* CsPS3 [Immm, orthorhombic], substitutional arsenic impurity at the sulfur site (As_S) (5-fold site), 1 of 18 replaced: DFT-HSE06 lattice constant a 7.322 Å, lattice constant b 9.524 Å, lattice constant c 9.665 Å, mean distance from the doped site to its nearest neighbour 2.192 Å, change in volume per atom 1.300 %
* Zr4InTe8 [R-3m, rhombohedral]: DFT-r2SCAN lattice constant a 8.052 Å, lattice constant c 23.87 Å
* MnAgIn2Te4 [I-42m], Cd substituting for In, 1 in 8: DFT-PBEsol lattice constant a 6.450 Å, lattice constant c 12.60 Å, mean distance from the doped site to its 4 nearest neighbours 2.818 Å, change in volume per atom -0.476 %
* TaRhCu4 [F-43m, cubic]: DFT-r2SCAN lattice constant a 6.707 Å
* GaAl2PAs2 [P3m1, trigonal], substitutional antimony impurity at the phosphorus site (Sb_P) (next to 1 Al and 3 Ga), 1 of 8 replaced: DFT-r2SCAN lattice constant a 3.986 Å, lattice constant c 19.49 Å, mean distance from the doped site to its 4 nearest neighbours 2.576 Å, change in volume per atom 1.492 %
* BaYF5 [C2/c], H substituting for F (2-fold site), 1 in 20: DFT-HSE06 lattice constant a 4.431 Å, lattice constant b 16.21 Å, lattice constant c 5.903 Å, mean distance from the doped site to its 2 nearest neighbours 2.341 Å, change in volume per atom -0.018 %
* W3Mo [I4/mmm]: DFT-r2SCAN lattice constant a 4.474 Å, lattice constant c 12.67 Å, density 16.96 g/cm³, mean distance to the nearest neighbour 2.740 Å, shortest distance between two atoms 2.740 Å
* Ni8InSn2 [Immm]: DFT-r2SCAN lattice constant a 3.650 Å, lattice constant b 7.335 Å, lattice constant c 11.02 Å
* C3N [Cmmm, orthorhombic], substitutional silicon impurity at the carbon site (Si_C) (site 2 of 2), 1 of 24 replaced: rVV10 lattice constant a 4.379 Å, lattice constant b 7.573 Å, lattice constant c 6.323 Å, mean distance from the doped site to its 3 nearest neighbours 1.691 Å, change in volume per atom 4.795 %
* Cs2KMoBr6 [Fm-3m, cubic]: DFT-HSE06 lattice constant a 11.49 Å, density 3.849 g/cm³, mean distance to the nearest neighbour 2.948 Å, mean distance from Br to its nearest neighbour 2.598 Å
* MoWSi2Ge2 [Cmmm]: DFT-r2SCAN lattice constant a 4.627 Å, lattice constant b 8.002 Å, lattice constant c 4.616 Å, density 9.351 g/cm³, mean distance to the nearest neighbour 2.619 Å, mean distance from Mo to its 10 nearest neighbours 2.666 Å
* Sn3Si5CGe7 [Cm]: DFT-r2SCAN lattice constant a 6.888 Å, lattice constant b 3.977 Å, lattice constant c 26.25 Å
* La3TiSb5 [P6_3/mcm, hexagonal], substitutional magnesium impurity at the titanium site (Mg_Ti), 1 of 4 replaced: DFT-r2SCAN lattice constant a 9.602 Å, lattice constant c 6.373 Å, mean distance from the doped site to its 8 nearest neighbours 3.002 Å, change in volume per atom 0.576 %
* WMnNi2 [I4/mmm, tetragonal]: DFT-PBEsol lattice constant a 3.543 Å, lattice constant c 7.474 Å, density 12.61 g/cm³, mean distance to the nearest neighbour 2.505 Å, shortest distance between two atoms 2.505 Å
* IrNi14Ga [Amm2, orthorhombic]: DFT-PBEsol lattice constant a 8.109 Å, lattice constant b 4.966 Å, lattice constant c 8.620 Å
* VRh3 [Pm-3m, cubic], substitutional silicon impurity at the vanadium site (Si_V), 1 of 8 replaced: DFT-r2SCAN lattice constant a 3.771 Å, mean distance from the doped site to its 12 nearest neighbours 2.677 Å, change in volume per atom -0.185 %
* KAuI4 (potassium tetraiodoaurate) [P2_1/c, monoclinic]: DFT-r2SCAN lattice constant a 9.976 Å, lattice constant b 7.079 Å, lattice constant c 14.30 Å; vs experiment: a = 9.686, b = 7.045, c = 13.932 Å (diffraction, on the paper's own axes)
* In2Ga4Te5Se, sheet: DFT-HSE06 lattice constant a 4.122 Å, lattice constant b 24.28 Å, height between the outermost atoms 5.400 Å
* LiScRhSb [F-43m], Ru substituting for Rh, 1 in 8: DFT-r2SCAN lattice constant a 6.409 Å, mean distance from the doped site to its 8 nearest neighbours 2.762 Å, change in volume per atom 0.076 %
* CaAg2Ga [R-3m]: DFT-r2SCAN lattice constant a 4.558 Å, lattice constant c 14.50 Å, density 6.215 g/cm³, mean distance to the nearest neighbour 2.778 Å, shortest distance between two atoms 2.699 Å
* In3Ga5Te4Se4 [Pm, monoclinic]: r2SCAN+D3(BJ) lattice constant a 6.962 Å, lattice constant b 4.013 Å, lattice constant c 16.95 Å
* Zr2PtNi3Si4 [P-4m2, tetragonal]: DFT-r2SCAN lattice constant a 3.888 Å, lattice constant c 9.336 Å
* Fe7CoB4 [Amm2]: DFT-r2SCAN lattice constant a 7.181 Å, lattice constant b 4.218 Å, lattice constant c 7.189 Å
* CaCuAs [P63/mmc], Ge substituting for As, 1 in 8: DFT-r2SCAN lattice constant a 4.144 Å, lattice constant c 8.051 Å, mean distance from the doped site to its 3 nearest neighbours 2.375 Å, change in volume per atom 0.628 %